Calculated properties

full-Heusler SnPd₂Lu by DFT-PBEsol -> volume 18.1 A^3/atom [expt.: volume = 18.34 Å³/atom (diffraction)]
simple cubic Bi by PET-OMat-S (machine-learned potential) -> volume 35.3 A^3/atom [expt.: Bi (R-3m): volume = 35.07 Å³/atom (78 K, diffraction)]
wurtzite ZnTe by DFT-PBEsol -> volume 28.0 A^3/atom [expt.: volume = 27.59 Å³/atom (diffraction)]
Au, at 1.5 GPa by MS2 -> volume 16.8 A^3/atom [expt.: Au (Fm-3m) at ambient pressure: volume = 16.88 Å³/atom (293 K, diffraction)]
InAl₃ (space group No. 139) by DFT-PBEsol -> volume 18.6 A^3/atom
cubic SrF₂ (space group No. 225), at 3 GPa by DFT (LDA) -> volume 14.7 A^3/atom [expt.: SrF2 (Fm-3m) at ambient pressure: volume = 15.54 Å³/atom (diffraction)]
NaAg2 (space group Fd-3m) by DFT (LDA) -> volume 19.2 A^3/atom [expt.: volume = 20.72 Å³/atom (diffraction)]
cubic BAs by DFT-PBEsol -> volume 13.6 A^3/atom [expt.: volume = 13.63 Å³/atom (diffraction)]
NaN3 (space group R-3m), +3% uniaxial strain along [0001] by DFT (r2SCAN) -> volume 14.3 A^3/atom
ZnBa₂N₂ (space group No. 139) by DFT-PBEsol -> volume 21.9 A^3/atom [expt.: volume = 22.51 Å³/atom (diffraction)]
CsCl-type CuY by PET-OMAD-S (machine-learned potential) -> volume 20.1 A^3/atom
Al₂InN₃ (space group No. 156) by DFT-PBEsol -> volume 12.0 A^3/atom
tetragonal PdO by RPBE -> volume 13.3 A^3/atom [expt.: volume = 12.23 Å³/atom (diffraction)]
Hf₂CN (space group No. 123) by DFT-PBE -> volume 11.9 A^3/atom
NbZr₂HfN₄ (space group No. 187) by DFT (LDA) -> volume 11.1 A^3/atom
Cu, [111] axis strained uniaxially by +2% by DFT (r2SCAN) -> volume 11.5 A^3/atom [expt.: unstrained Cu (Fm-3m): volume = 11.60 Å³/atom (diffraction)]